Calculated properties

| Formula | Space group | Case | experiment | Functional | Remark | Result |
|---|---|---|---|---|---|---|
| β-NaFeO2-type LiInSe<sub>2</sub> | - | - | - | LDA | - | heat of formation -0.9 eV atom⁻¹ |
| stannite Cu<sub>2</sub>ZnSnSe<sub>4</sub> | - | (110)-plane biaxial strain: -1.6% | unstrained Cu2ZnSnSe4 (I-42m): volume 22.93 Å³/atom (diffraction) | PBEsol | - | volume 22 Å³ per atom |
| AlB<sub>2</sub>N<sub>3</sub> | Fmm2, No. 42 | - | - | PBE0@PBE | - | theoretical smallest valence-to-conduction band gap at the same k-point 5.571 eV |
| wurtzite BP | P63mc | -1% biaxial strain in the (0001) plane | - | r²SCAN | - | harmonic average of the effective mass of holes over crystal directions 0.344 m₀; elastic strain energy 3.754 meV atom⁻¹; half-trace of the in-plane stress tensor (compression negative) -5.072 GPa |
| PdPt | P4/mmm | on the lattice of NiPt | - | SevenNet-0 (machine-learned potential) | - | lowest Γ-point phonon frequency excluding acoustic modes (imaginary reported as negative) 158.0 cm^-1 |
| CoFe | Cmmm | +3% uniaxial strain along [100] | unstrained CoFe (phase not stated): band gap 0 eV (metallic, no gap) | PBE | - | theoretical energy gap 0.0 eV |
| ordered Ba<sub>0.5</sub>Ca<sub>0.5</sub>TiO<sub>3</sub> | I-42m, No. 121 | - | - | HSE06 | - | theoretical smallest valence-to-conduction band gap at the same k-point 3.541 eV |
| Fe3Co2Ni | P4/mmm | - | - | PBE | doubtful: the average over energy may be far from the value at the Fermi level itself, and can even change the other way | near-Fermi-level density of states (DOS, window half-width ≈ 0.2 eV) 1.000 states/eV per atom; spin polarization near the Fermi level -73.54 % |